{"compound": "ThO2", "space_group": "Fm-3m", "system": "-2% biaxial strain in the (001) plane", "method": "r²SCANh+SOC", "computed lowest direct band-gap energy E_dir [eV]": 5.873, "experiment": "unstrained ThO2 (fluorite (cubic), Fm-3m): band gap = 5.4 eV (single crystal, spectroscopic ellipsometry)"}
{"compound": "PtNi2Cu4", "space_group": "R3m", "system": "+1% uniaxial strain along [0001]", "method": "PBE", "lattice parameter a [Å]": 2.609, "cell length c [Å]": 44.30, "ρ [g cm⁻³]": 10.81, "average nearest-neighbor distance ⟨d_NN⟩ [Å]": 2.544, "distance from copper to the closest atom in its first coordination shell [Å]": 2.523, "longest Cu bond length in the first coordination shell [Å]": 2.733}
{"compound": "RbBr", "space_group": "Fm-3m", "system": "on the lattice of RbI", "method": "GW (G₀W₀@PBE)", "computed lowest direct band-gap energy E_dir [eV]": 6.574, "experiment": "unstrained RbBr (rocksalt, Fm-3m): band gap = 7.4 eV"}
{"compound": "willemite-II trisilicon tetranitride", "space_group": "I-43d", "method": "SevenNet-0 (machine-learned potential)", "volume [Å³ per atom]": 10, "experiment": "Si3N4 (P63/m): volume = 10.39 Å³/atom (200 K, diffraction)"}
{"compound": "Zn3S2Se", "space_group": "P3m1", "system": "+3% (0001) biaxial strain", "method": "Stillinger-Weber (force field)", "E(ε) − E(0) [meV per atom]": 15.22, "average in-plane stress (tensile positive) [GPa]": 3.928}
{"compound": "Ti3Ca2BaO9", "space_group": "Cmmm", "method": "PBE", "volume [Å³ per atom]": 12}
{"compound": "HfSnO2S", "space_group": "P4/mmm", "system": "P = 2 GPa", "method": "PET-OMat-S (machine-learned potential)", "volume [Å³ per atom]": 17}
{"compound": "ScCuPCl", "space_group": "R3m", "method": "LDA", "net magnetic moment μ [μB/atom]": 0.0}
{"compound": "RuMo", "space_group": "P-6m2", "system": "+0.8% (0001) biaxial strain", "method": "PBEsol", "remark": "without LO-TO splitting", "highest optical phonon frequency at Γ [cm⁻¹]": 161}
{"compound": "HgZn3S3Se", "space_group": "P3m1", "method": "mBJ", "computed lowest direct band-gap energy E_dir [eV]": 2.116}
{"compound": "GeSe", "system": "sheet", "method": "PBEsol", "conduction band minimum below the vacuum level [eV]": 3.4}
{"compound": "InCuCs2Br6", "space_group": "I4/mmm", "system": "+1.5% (110) biaxial strain", "method": "GLLB-SC", "computed bandgap [eV]": 1.7}
{"compound": "ordered Cd0.6Zn0.4S", "space_group": "R3m", "system": "+2% [11-20] uniaxial strain, lateral dimensions fixed", "method": "Stillinger-Weber (force field)", "E(ε) − E(0) [meV per atom]": 3.614, "axial stress under uniaxial loading (tensile positive) [GPa]": 2.575}
{"compound": "CuCoFe", "space_group": "P3m1", "method": "rSCAN", "mean density of states in a window of roughly ±0.2 eV centred on E_F [states/eV per atom]": 1.009, "Fermi velocity averaged over the Fermi surface [10⁵ m/s]": 2.709, "spin polarisation near the Fermi level [%]": -72.93, "highest spin moment of any atom [Bohr magnetons]": 2.712}
{"compound": "Li9Ge4", "space_group": "P6_3/mmc", "method": "PBE", "volume [Å³ per atom]": 16, "experiment": "Li9Ge4 (Cmcm): volume = 16.61 Å³/atom (diffraction)"}
{"compound": "B1 magnesium monoxide", "method": "PBE", "Poisson's ratio (Hill)": 0.178, "aggregate compressional wave velocity V_P [km/s]": 9.432, "polycrystalline transverse sound velocity [km/s]": 5.905, "Debye characteristic temperature from elastic data [K]": 904.0, "experiment": "Poisson's ratio = 0.18 (cubic), longitudinal speed of sound = 9.7 km/s (periclase, 298 K, VRH aggregate from single-crystal moduli), transverse speed of sound = 6.03 km/s (295 K, Voigt-Reuss-Hill average of measured elastic constants), Debye temperature = 946 K (limit as T approaches 0 K)"}